Pd2CuSn [P4/mmm] was studied in TM, where its volume equals 15.1 Å³/atom.
Mn2Rh3Ge [P-3m1] was studied in r²SCAN, where its bulk modulus equals 196 GPa.
Ti3SbTe6 [R-3] was studied in PET-OMat-S (machine-learned potential), where its elastic constant C44 equals 7.81 GPa, its Poisson's ratio (Hill average) equals 0.322, its longitudinal speed of sound in a polycrystal equals 2.957 km/s, its transverse speed of sound in a polycrystal equals 1.516 km/s and its elastic Debye temperature equals 163.8 K.
Within GGA-PBEsol, LaAuO2 [Pnnm] (+1.5% equibiaxial strain in (010)) is found to have a volume of 16.9 Å³/atom.
K2CdSiTe4 [Fmm2] (+0.75% biaxial strain in the (010) plane) was studied in HSE, where its longest distance from K to its first shell of neighbours equals 4.349 Å and its strain normal to the (010) plane equals -0.379 %.
Within SevenNet-l3i5+D3(BJ) (machine-learned potential), C3H5P3O8 [Cmc21] (remark: without LO-TO splitting) is found to have a highest zone-center phonon of 3157 cm-1.
Within r²SCAN+rVV10, C10H8 [P21/c] is found to have a volume of 9.0 Å³/atom. In the lab, it shows a volume of 9.50 Å³/atom (80 K, diffraction).
VPt4S3Se7 [P3m1] was studied in rev-vdW-DF2, where its formation energy equals -0.44 eV/atom.
Zr4MnPd3 [P4/mmm] was studied in r²SCAN+rVV10, where its formation energy equals -0.47 eV/atom.
Within SCAN+rVV10, C2N2Se [Cmce] (at 2 GPa) is found to have a volume of 17.5 Å³/atom. Experiment gives C2N2Se (Pbca) at ambient pressure a volume of 18.94 Å³/atom (200 K, diffraction).
Pb2SnO4 [I4/mmm] (at 3 GPa) was studied in GGA-PBEsol, where its hole mass (harmonic mean over directions) equals 0.642 m_e and its median energy of the optical transitions equals 5.376 eV.
Hf2B3C [Imm2] (uniaxially strained by -2% along [010]) was studied in r²SCAN, where its density of states within about 0.2 eV of the Fermi level equals 0.275 states/eV per atom, its energy relative to the unstrained cell equals 3.628 meV/atom and its uniaxial stress, positive in tension equals -5.838 GPa.
MgGeO3 [Pbca] (-2.25% biaxial strain in the (001) plane, other dimensions held) was studied in GGA-PBEsol (remark: without LO-TO splitting), where its highest zone-center phonon equals 920 cm-1. When unstrained MgGeO3 (Pbca) is measured, the highest zone-centre phonon is 903 cm⁻¹ (powder, micro-Raman spectroscopy).
Within HSE, Mg3TeSe2 [Immm] (+1% equibiaxial strain in (010)) is found to have an electron effective mass of 0.26 m_e.
Within PBEsol+DMFT, CaMoMnP2 [I-4m2] is found to have a calculated band gap of 0.00 eV.
C4H12CdI2N4S4 [Fdd2] was studied in rVV10 (remark: doubtful), where its hole mass (harmonic mean over directions) equals 3.104 m_e.